First-principles data

- CsInSb3As (P1): HSE06 theoretical least direct gap 1.63 eV
- MoSe2 (P63/mmc): HSE06+D3 theoretical least direct gap 2.01 eV, density 7.46 g/cm³, energy above competing phases -240 meV/atom [expt.: smallest direct gap 1.55 eV (single crystal, 300 K, A exciton transition energy, exciton binding not added, piezoreflectance), density 6.98 g/cm³ (2H)]
- BiAlCl6 (R3): r²SCAN theoretical least direct gap 4.19 eV
- Mo2SiS6 (P-3m1): HSE06 theoretical least direct gap 1.98 eV
- AlH3 (R-3c): r²SCAN theoretical least direct gap 3.05 eV [expt.: optical gap 3.72 eV (powder, UV-vis diffuse reflectance absorption edge)]
- Y3BiAl2O9 (P21/c): HSE06 theoretical least direct gap 4.37 eV
- Cu3OF4 (C2/c): HSE06 theoretical least direct gap 3.84 eV, density 5.08 g/cm³, energy above competing phases 2 meV/atom
- CdBe2Te3 (Cc): HSE06 theoretical least direct gap 2.97 eV
- InSI (Pnma): HSE06 theoretical least direct gap 2.20 eV
- NaGaAlSnAs3 (R3m): r²SCAN theoretical least direct gap 1.36 eV
- LiBeSb (R3m): HSE06 theoretical least direct gap 2.00 eV, theoretical band gap with spin-orbit coupling 1.28 eV
- Au2InAlTe4 (I-4): HSE06 theoretical least direct gap 0.63 eV
- Cu6ThO8 (Fm-3m): r2SCAN+U theoretical least direct gap 1.09 eV, theoretical band gap with spin-orbit coupling 1.09 eV
- CuBe3GaO5 (R3m): HSE06 theoretical least direct gap 3.90 eV
- delafossite AgCrO2: HSE06 theoretical least direct gap 3.08 eV [expt.: smallest direct gap 2.9 eV (powder, diffuse reflectance)]
- tetragonal SrTiO3 (I4/mcm): HSE06 theoretical least direct gap 3.39 eV [expt.: band gap 3.26 eV (perovskite, single crystal, 3 K, optical absorption)]
- CdSb2 (Pna21): HSE06 theoretical least direct gap 1.22 eV
- Tl4HgNb2O8 (C2/m): HSE06 theoretical least direct gap 3.24 eV, density 6.50 g/cm³
- ordered Sc0.5Al0.5N (Pna21): HSE06 theoretical least direct gap 4.32 eV
- Hg5Zn7S12 (I-4): r2SCANh theoretical least direct gap 1.83 eV, theoretical band gap with spin-orbit coupling 1.82 eV, density 5.82 g/cm³, energy above competing phases 21 meV/atom
- BeSiN2 (P-4m2): HSE06 theoretical least direct gap 4.92 eV, density 3.29 g/cm³ [expt.: BeSiN2 (wurtzite, P63mc): density 3.24 g/cm³ (calculated from lattice parameters, X-ray)]
- ordered Ga0.75Al0.25P (Pmn21): HSEsol theoretical least direct gap 2.17 eV, theoretical band gap with spin-orbit coupling 2.04 eV, density 3.73 g/cm³, energy above competing phases 10 meV/atom
- Al2SiS (I-42d): HSE06 theoretical least direct gap 2.14 eV, density 2.19 g/cm³, energy above competing phases 72 meV/atom
- In2Ta4O11 (R-3c): HSE06 theoretical least direct gap 2.02 eV